Benchmark for Na2Mn3O7 (P-1)

Volume: calculated: PBE+U 12.04 Å³/atom; r²SCAN+U 11.44 Å³/atom; r²SCAN+rVV10 11.06 Å³/atom; HSE06 11.36 Å³/atom; r2SCAN 11.23 Å³/atom | lab: 11.43 Å³/atom (diffraction)